DFT results

DFT-r2SCAN predicts that PbSnO3 (space group Fd-3m) has an average volume per atom of 15 A^3/atom. In the lab, PbSnO3 (Fd-3m) shows a volume of 15.39 Å³/atom (diffraction).
DFT-r2SCAN gives BaNiSbH2 (space group P6_3/mmc, hexagonal) a minimum nickel–hydrogen bond distance d_min of 1.54 angstrom, a minimum nickel–antimony bond distance d_min of 2.59 angstrom and a minimum barium–hydrogen bond distance d_min of 2.75 angstrom.